DFT-PBEsol run on ZnSnSeTe [No. 160] finished: volume per atom = 24.3 A^3/atom
PET-OMat-S+D3(BJ) (machine-learned potential) run on Al4Te2SeS [P3m1] finished: volume per atom = 26.5 A^3/atom
DFT-PBEsol run on ordered AlAs₀.₂₅Sb₀.₇₅ [No. 121] finished: volume per atom = 27.6 A^3/atom
DFT (LDA) run on ordered NbSSe₀.₅Te₀.₅ [No. 156] finished: volume per atom = 20.6 A^3/atom
DFT-PBE run on HfSiO4 [Cmmm], -2.4% biaxial strain in the (100) plane finished: volume per atom = 10.0 A^3/atom; vs experimental value: unstrained HfSiO4 (I41/amd): volume 10.73 Å³/atom (diffraction)
PBE+D3(BJ) run on SbB₅N₆ [No. 187] finished: volume per atom = 11.1 A^3/atom
DFT-PBEsol run on Fe3Si [Fm-3m] finished: volume per atom = 10.6 A^3/atom; vs experimental value: volume 11.34 Å³/atom (diffraction)
CHGNet 0.3.0 (machine-learned potential) run on BaPbNb2O6 [P4mm], +1% biaxial strain in the (001) plane finished: volume per atom = 14.4 A^3/atom
PET-OMat-S (machine-learned potential) run on Mg4CdCuO6 [P2/m] finished: volume per atom = 10.5 A^3/atom
PET-OMAD-S (machine-learned potential) run on ordered In₀.₅Ga₀.₅As [No. 166] finished: volume per atom = 20.6 A^3/atom
DFT-PBEsol run on NiBaSTe [No. 25] finished: volume per atom = 24.7 A^3/atom
PET-MAD-S 1.6 (machine-learned potential) run on GaW₄Te₈ [No. 216] finished: volume per atom = 25.1 A^3/atom
DFT-PBEsol run on magnesium metastannate [No. 12] finished: volume per atom = 11.8 A^3/atom
DFT-PBEsol run on ZrHfCN [No. 10], initial space group P2/m, form 2 finished: volume per atom = 12.0 A^3/atom
DFT-PBEsol run on tungsten trioxide [No. 221], ε_[001] = -1.6%, uniaxial finished: volume per atom = 13.6 A^3/atom; vs experimental value: unstrained WO3 (P21/c): volume 13.24 Å³/atom (diffraction)
DFT-PBE run on ordered Sr₀.₅Ba₀.₅ZrO₃ [No. 123] finished: volume per atom = 14.9 A^3/atom